Substitutional Br on the S site (Br_S) (site 2 of 4) in Y5S7 (C2/m) (1 in 21) was studied in HSE06, where its energy of substitution equals 1.23 eV.
Within AM05, a (11-20)-oriented surface of MAX-phase Ti2GaC (6.1 Å film) (remark: doubtful: it includes the strain energy of another functional's geometry) is found to have an E_surf of 2.62 J/m².
Within HSE06, a neutral Hf-on-Al antisite (Hf_Al) in HfGaAl2 (I4/mmm) (36-atom cell) is found to have a N(E) within ~0.4 eV of EF of 0.262 states/eV per atom.
Within r2SCAN, substitutional Ba on the K site (Ba_K) in KNaLi2S2 (P4mm) (1 in 4) is found to have an energy of substitution of 0.59 eV.
Within PBEsol, a neutral H vacancy defect (Vac_H) in RbGaPH (P3m1) (36-atom cell, from the pure elements) is found to have a formation energy of 0.89 eV.
Ni3AuC (R-3m) was studied in optPBE-vdW, where its magnetic moment per atom equals 0.12 μ_B/atom.
AlInSe5 (Cc) was studied in HSE06+D3, where its V/N equals 27.3 Å^3/atom.
Al4B2N2AsP3 (P1) was studied in HSE06, where its average distance from As to the nearest atom equals 2.125 Å.
A neutral In-on-P antisite (In_P) (site 3 of 7) in InGa4Al2P7 (R3m) (42-atom cell, from the pure elements) was studied in r2SCAN+D4 (remark: doubtful: it includes the strain energy of another functional's geometry), where its formation energy equals 4.23 eV.
A neutral Co vacancy defect (Vac_Co) in ScIrCoB2 (I-4m2) (25-atom cell, from the pure elements) was studied in PBEsol, where its formation energy equals 2.33 eV.
Within PBEsol, a neutral Sb vacancy defect (Vac_Sb) in Sr2PtNSb (P4/mmm) (30-atom cell) is found to have a N(E) within ~0.4 eV of EF of 0.297 states/eV per atom.
The (100) surface of Pd4AuSn (C2/m) (16.7 Å film) was studied in r2SCAN, where its average nearest-neighbor distance ⟨dNN⟩ equals 2.757 Å, its z_max − z_min of the slab's atomic positions equals 15.23 Å and its closest atom–atom distance equals 2.709 Å.
TiHfPd6 (P4/mmm) was studied in mBEEF, where its N(E) within ~0.4 eV of EF equals 0.599 states/eV per atom.
In2GaBNP3 (P1) was studied in MACE-MPA-0 (machine-learned potential), where its transverse acoustic velocity vT in polycrystalline form equals 2.312 km/s and its Debye temperature (elastic) equals 294.9 K.
Within r2SCAN+SOC, a (010)-oriented surface of SrPt2InSb (P21/m) (4.5 Å film) is found to have a calculated energy band gap of 0.00 eV.
Nb3Co4Ag (C2/m) was studied in HSE06, where its magnetic moment per atom equals 0.55 μ_B/atom.
Hg substituting for Cu in AgCu2PS4 (I-42m) (1 in 8) was studied in r2SCAN+rVV10, where its energy of substitution equals 2.17 eV.
A (100)-oriented surface of YbGa2Al2 (I4/mmm) (6.2 Å film) was studied in HSE06 (remark: doubtful), where its N(E) within ~0.2 eV of EF equals 0.354 states/eV per atom.
Zr2Mo2SiGe (P21/m) was studied in MACE-MPA-0 (machine-learned potential), where its bulk modulus K equals 183 GPa.
Cs3Bi2Br9 (P-3m1) was studied in r2SCAN, where its a-axis lattice constant equals 8.032 Å and its unit-cell parameter c equals 9.931 Å. Experiment gives it a = 7.969, c = 9.858 Å (trigonal (I), 300 K, powder XRD).
Ga3SiCN3 (Pm) was studied in PET-OMat-S (machine-learned potential), where its E_form equals -0.48 eV atom⁻¹.
A (11-20)-oriented surface of SrCoGe2 (R-3m) (4.0 Å film) was studied in PBEsol, where its E_surf equals 1.08 J/m².
Substitutional In on the Zn site (In_Zn) (next to 2 S and 2 Se) in Cd2Zn3S2Se3 (Imm2) (1 in 9) was studied in BLYP (remark: doubtful: it includes the strain energy of another functional's geometry), where its energy of substitution equals 1.22 eV.
Within LDA, a (100)-oriented surface of SnGe4C (I-4m2) (5.7 Å film, hydrogen-capped) is found to have a work function of 3.94 eV.